| Crystal | Symmetry | Case | Theory | Computed bandgap energy [eV] | observed |
|---|---|---|---|---|---|
| AgBSi | P63/mmc, hexagonal | - | TPSS | 0.00 | - |
| Ba2AsVO6 | Pm | on the lattice of Ba2SbVO6 | PBE | 0.00 | - |
| InCuAuCo | F-43m, cubic | -3.6% (110) biaxial strain | r2SCAN | 0.00 | - |
| NaLiClBr | R3m, rhombohedral | -1.5% (0001) biaxial strain | PBE0@PBE | 6.36 | - |
| Co3PtGe2Si2 | Pm, monoclinic | - | WC | 0.00 | - |
| wurtzite GaP | P63mc, hexagonal | - | HSE06@PBE | 2.03 | GaP (P63mc): band gap 2.19 eV (nanostructure, film, 10 K, photoluminescence excitation) |
| ReW2 | Fmmm, orthorhombic | +1% (001) biaxial strain | TPSS | 0.00 | - |
| ideal β-cristobalite SiO2 | - | - | PBEsol | 5.47 | SiO2 (quartz, P3121): band gap 9.0 eV (approximate) |
| ferroelectric LiTaO3 | R3c | - | vdW-DF-cx | 3.66 | band gap 4.7 eV |
| SnO2 | P42/nmc, tetragonal | - | RPBE | 1.06 | SnO2 (rutile, P42/mnm): band gap 3.54 eV (298 K, direct) |
| Al2AsNO8 | P222, orthorhombic | - | HSE06@PBE | 4.79 | - |
| rutile MgF2 | - | +3% (001) biaxial strain | HSE06@PBE | 8.90 | unstrained MgF2 (P42/mnm): band gap 12.4 eV (reflectance) |
| beta-HgS | - | lattice fixed to that of CdS | HSE06 | 0.48 | HgS (F-43m): optical gap 0.54 eV (film, absorption edge from transmission and reflection) |
| MoWN2 | P-3m1, trigonal | [1-100] axis strained by -4.5%, remaining dimensions unchanged | PBE | 0.00 | - |
| Zr2PbBaO6 | Pmm2, orthorhombic | - | rSCAN | 3.96 | - |
| GeSiO4 | Cmmm, orthorhombic | [001] axis strained by +2%, remaining dimensions unchanged | PBE | 2.61 | - |
| Zn3MgO4 | P3m1, trigonal | - | PBE | 1.24 | Zn3MgO4 (alloy, P63mc): band gap 3.83 eV (film, optical absorption) |
| CdCl2 | R-3m, rhombohedral | - | HSE03 | 4.58 | band gap 6.4 eV (single crystal, near-normal-incidence reflectance) |
| WSe2 | - | nanosheet, lattice fixed to that of WS2 | HSE06@PBE | 1.92 | - |
| RuAsP | Pmn21, orthorhombic | - | PBE0 | 1.66 | RuAsP (phase not stated): optical gap 0.8 eV (298 K, approximate, sintered powder, diffuse reflectance) |
| Li4RbCsCl6 | C2/m, monoclinic | - | PBE | 5.18 | - |
| MoW3O12 | P4/mmm, tetragonal | - | PBE | 0.30 | - |
| AlScN2 | P3m1, trigonal | - | RPBE | 3.16 | - |
| TaVO5 | I4mm | - | PBE | 0.17 | - |